Task: estimate the PBE result for the (11-20) surface plane of MgSSeZn (P3m1) (8.1 Å film).
Answer: VBM depth below vacuum 6.2 eV

Q: What does LDA give for a sheet of PbZnTe2 (P63mc) (2 layers) (remark: doubtful)?
A: The VBM depth below vacuum is 5.0 eV.

Task: estimate the PBEsol result for the (10-10) surface plane of 4H-SeZn (6.9 Å film).
Answer: VBM depth below vacuum 5.6 eV
Experiment gives SeZn (F-43m) an ionisation energy of 6.7 eV (approximate).

Q: What does PBEsol give for a 2D slab of α-OPb (P4/nmm) (2 layers)?
A: The VBM depth below vacuum is 4.2 eV.

Task: estimate the PBE result for the (100) surface of SnCd2Te3 (I4/mmm) (4.4 Å film).
Answer: VBM depth below vacuum 5.1 eV

Q: What does LDA give for the (11-20) surface of MgHgSe2 (P3m1) (6.4 Å film)?
A: The VBM depth below vacuum is 5.9 eV.

Task: estimate the PBEsol result for the (100) surface plane of O₄TiZr (I-4m2) (7.8 Å film).
Answer: VBM depth below vacuum 6.9 eV

Q: What does rev-vdW-DF2 give for a 2D slab of BP (P6₃/mmc) (1 layer)?
A: The VBM depth below vacuum is 5.2 eV.

Task: estimate the vdW-DF-C09 result for the (100) surface of In2O3 (Pbcn) (15.9 Å film).
Answer: VBM depth below vacuum 6.0 eV
Measurements on In2O3 (Ia-3) find an ionisation energy of 8.15 eV.

Task: estimate the PBEsol result for a 2D slab of Al₅GaSe₆ (remark: doubtful).
Answer: VBM depth below vacuum 5.8 eV

Q: What does LDA give for the (100) surface of Zn3SSe2 (Cmc21) (11.7 Å film)?
A: The VBM depth below vacuum is 6.1 eV.

Task: estimate the LDA result for the (100) surface of matlockite-type BaFCl (P4/nmm) (11.1 Å film).
Answer: VBM depth below vacuum 6.4 eV

Q: What does HSE06@PBE give for the (010) surface plane of MgO₂Zn (Cm) (6.6 Å film)?
A: The VBM depth below vacuum is 7.2 eV.

Q: What does rev-vdW-DF2 give for a 2D slab of Bi₂S₃ (R-3m) (2 layers)?
A: The VBM depth below vacuum is 6.2 eV.

Task: estimate the PBEsol result for the (111) surface of Cu2O (Pn-3m) (7.3 Å film).
Answer: VBM depth below vacuum 4.9 eV
In experiments on it, the ionisation energy is 5.62 eV (cuprite, simple cubic, (111) face, 300 K, photoemission with 6 eV laser light).

Task: estimate the HSE06 result for the (100) surface plane of Pb₃SSeTe (I4mm) (6.5 Å film).
Answer: VBM depth below vacuum 4.8 eV

Q: What does HSE06@PBE give for the (010) surface plane of AlIn₃P₄ (Cm) (10.3 Å film)?
A: The VBM depth below vacuum is 5.7 eV.

Q: What does rVV10 give for a 2D slab of BrPTi (P3m1) (1 layer) (remark: doubtful)?
A: The VBM depth below vacuum is 5.7 eV.

Task: estimate the PBE result for the (11-20) surface plane of AlInN₃Y (P3m1) (6.5 Å film).
Answer: VBM depth below vacuum 3.6 eV

Task: estimate the r2SCAN+D3(BJ) result for the (110) surface plane of ClFLi₂ (P4/mmm) (9.5 Å film) (remark: doubtful: the cells may differ in a second way, such as a distortion that only some of them made, so their differences needn't come from the stated change).
Answer: VBM depth below vacuum 8.0 eV

Task: estimate the PBE result for the (11-20) surface plane of AlGaP₂ (R3m) (7.7 Å film).
Answer: VBM depth below vacuum 5.5 eV

Task: estimate the LDA result for the (001) surface of CaMoO4 (I41/a) (5.5 Å film).
Answer: VBM depth below vacuum 7.6 eV

Task: estimate the HSE06 result for silicon substituting for phosphorus in a sheet of MgP₂S₆Sn (1 in 6).
Answer: VBM depth below vacuum 6.0 eV

Q: What does PBE give for the (100) surface plane of GeO₄Si (P-42₁m) (4.4 Å film)?
A: The VBM depth below vacuum is 7.9 eV.